[HSE06] aluminium orthophosphate (001) (P21, no. 4), 4.5 Å thick film: calculated energy band gap = 7.3 eV; vs expt.: bulk AlPO4 (phase not stated): optical gap = 8.1 eV
[r2SCAN+rVV10] S4SnZr (P2/m, no. 10), 2D sheet, 4 monolayers: calculated energy band gap = 0.3 eV
[PBE+D4] w-indium mononitride (11-20), 3.5 Å thick film: calculated energy band gap = 1.1 eV; vs expt.: bulk InN (P63mc): band gap = 0.7 eV (approximate)
[HSE06@PBE] GeO4Si (001) (P-421m, no. 113), 5.6 Å thick film: calculated energy band gap = 4.7 eV
[revPBE+D3] Bi4SeS5 (Pm): calculated energy band gap = 0.5 eV
[r²SCAN] B1 yttrium(III) nitride (001), 14.7 Å thick film: calculated energy band gap = 0.6 eV; vs expt.: bulk YN (Fm-3m): band gap = 1.5 eV
[HSE06@PBE] B1 baria (001), 14.0 Å thick film: calculated energy band gap = 3.3 eV; vs expt.: bulk BaO (rocksalt, Fm-3m): band gap = 4.0 eV
[HSE06@PBE] Br3ClCs4 (Im-3m, no. 229): calculated energy band gap = 5.9 eV
[PBE+D3(BJ)] tantalum(IV) telluride (R-3m, no. 166), 2D sheet, 3 monolayers: calculated energy band gap = 0.0 eV; vs expt.: bulk TaTe2 (C2/m): band gap = 0 eV (metallic, no gap)
[HSE06@PBE] orthorhombic strontium dihydride (001), 18.0 Å thick film: calculated energy band gap = 4.0 eV
[r²SCAN] PbTh (11-20) (R-3m, no. 166), 7.0 Å thick film: calculated energy band gap = 0.0 eV
[PBE] thallium monoselenide (101) (I4/mcm, no. 140), 7.8 Å thick film: calculated energy band gap = 0.5 eV; vs expt.: bulk TlSe (tetragonal, I4/mcm): band gap = 0.75 eV
[PBE] CsCuHfN2 (P-4m2): calculated energy band gap = 0.3 eV
[LDA] Nb, (110) film, about 9 Å thick, with Mo for the outermost Nb: calculated energy band gap = 0.0 eV
[LDA] ilmenite-type magnesium metastannate (11-20) (R-3, no. 148), 7.9 Å thick film: calculated energy band gap = 1.4 eV; vs expt.: MgSnO3 (phase not stated): optical gap = 3.38 eV (film, direct allowed, spray-deposited from 1:1 Mg:Sn solution, annealed at 500 C, Tauc plot)
[HSE06@PBE] Al2GaInO6 (Cm, no. 8): calculated energy band gap = 4.4 eV